First-principles data

At the LAK level, neodymium rhodium germanide (NdRh₆Ge₄) in P6̄m2 (at 16 GPa) shows a N(E) within ~0.4 eV of EF of 0.345 states/eV per atom.

According to r2SCAN+D3(BJ), Pt₃TiS₃Te₄Se in Cm (+0.8% biaxial strain in the (100) plane) has a maximum first-shell S–neighbour separation r_max of 2.453 angstrom and an out-of-plane strain ε⊥ for the (100) orientation of -1.142 %.

According to PET-MAD-S 1.6 (machine-learned potential), In₃AgAu₂Y₂Ca in Ima2 has a Voigt–Reuss–Hill shear modulus of 29.67 GPa, a Young's modulus (Voigt–Reuss–Hill average) of 77.61 GPa, a max. Γ phonon freq. (computed cell) of 187.7 1/cm, a configurational energy (Amm2 ordering taken as zero) of -5.454 meV atom⁻¹, a Voigt-Reuss-Hill Poisson ratio ν_VRH of 0.308 and a vL (polycrystal) of 3.547 km/s.

According to MEAM (force field), intermetallic CrFe₃ in R3̄m has a Voigt–Reuss–Hill shear modulus of 85.52 GPa, a Young's modulus (Voigt–Reuss–Hill average) of 222.0 GPa, a C11 of 312.3 GPa, a C12 of 124.7 GPa, a C13 of 108.2 GPa and a C33 of 339.6 GPa.

At the r²SCAN level, C10H6Br2AuI4N2 in P-1 (remark: doubtful: the average over energy may be far from the value at the Fermi level itself, and can even change the other way) shows a N(E) within ~0.4 eV of EF of 0.112 states/eV per atom.

At the HSE06 level, MgLi₂SiS₄ in I4̄ (+2% biaxial strain in the (001) plane) shows a cell volume per atom of 20.5 Å³/atom.

At the WC level, CsCl-type InRh (+1.5% biaxial strain in the (001) plane) shows a cell volume per atom of 16.5 Å³/atom. When unstrained InRh (Pm-3m) is measured, the volume is 16.32 Å³/atom (diffraction).

According to LDA, Heusler AlPd₂Ti has a theoretical energy gap of 0.00 eV.

According to PBEsol, barium calcium bismuth bromide (BaCaBiBr) in R3̄m has a hole eff. mass (directional harmonic avg.) of 1.992 mₑ, a Voigt–Reuss–Hill shear modulus of 12.92 GPa, a Young's modulus (Voigt–Reuss–Hill average) of 33.75 GPa, a C11 of 45.53 GPa and a C12 of 25.00 GPa.

According to PBEsol, intermetallic LiAg₆Al in P4/mmm has a bulk modulus B of 103 GPa.

At the PET-OMat-S+D3(BJ) (machine-learned potential) level, cesium cerium chloride (Cs₂CeCl₆) in Fm3̄m (remark: without LO-TO splitting) shows a highest optical phonon frequency at Γ of 282 1/cm.

At the rev-vdW-DF2 level, titanium tantalum selenide (TiTaSe₄) in C2/m (on the lattice of HfTaSe4) shows a theoretical energy gap of 0.00 eV.

At the MACE-MPA-0 (machine-learned potential) level, intermetallic Rh₃CuAl₂ in P3m1 shows a lowest ω_opt(Γ) (< 0 if imaginary) of 58.24 1/cm.

According to r²SCAN, BaSrScTiO6 in F-43m has a Voigt-Reuss-Hill Poisson ratio ν_VRH of 0.261, a vL (polycrystal) of 7.251 km/s, a transverse acoustic velocity vT in polycrystalline form of 4.123 km/s and a Debye temperature (elastic) of 576.8 K.

According to RPA@r2SCAN, magnesium hafnium lead oxide (MgHfPb₂O₆) in F4̄3m has a ΔHf of -1.86 eV per atom.

According to HSE06, CuK₂C₂O₆ in Fdd2 (at 6 GPa) has a net magnetic moment μ of 0.09 μB per atom.

According to PET-OMat-S (machine-learned potential), tungsten manganese arsenide (WMnAs) in P4/nmm (remark: not the ground state) has a Voigt–Reuss–Hill shear modulus of 20.37 GPa, a Young's modulus (Voigt–Reuss–Hill average) of 57.63 GPa, a C11 of 114.2 GPa, a C12 of 105.8 GPa, a C13 of 89.38 GPa and a C33 of 256.7 GPa.

According to BEEF-vdW, Ga₂CuIr₂CrTi₂ in Fmm2 has a net magnetic moment μ of 0.14 μB per atom.

According to r²SCAN, zinc-blende MgS has a theoretical lowest direct bandgap of 4.141 eV.

According to rMS-RPBEl, SnAg₂SbSe₄ in P2/m (remark: doubtful: it includes the strain energy of another functional's geometry) has a ΔHf of -0.14 eV per atom.

According to PBEsol, GaNaCl₃Br in Cm (-3.6% uniaxial strain along [010], other dimensions held) has a theoretical energy gap of 3.65 eV.

According to PBEsol, hafnium niobium molybdenum carbide (HfNb₂MoC₄) in C2/m (-1.5% uniaxial strain along [001]) has a cell volume per atom of 11.0 Å³/atom.

According to PBEsol, yttrium carbide (YC₂) in C2/m has a N(E) within ~0.2 eV of EF of 0.119 states/eV per atom, a Voigt–Reuss–Hill shear modulus of 53.99 GPa, a Young's modulus (Voigt–Reuss–Hill average) of 140.7 GPa, a Voigt-Reuss-Hill Poisson ratio ν_VRH of 0.303, a vL (polycrystal) of 6.268 km/s and a transverse acoustic velocity vT in polycrystalline form of 3.332 km/s.

At the HSE06+D3(BJ) level, zirconium niobium molybdenum sulfide (Zr₂NbMoS₈) in Imm2 shows a theoretical energy gap of 0.00 eV.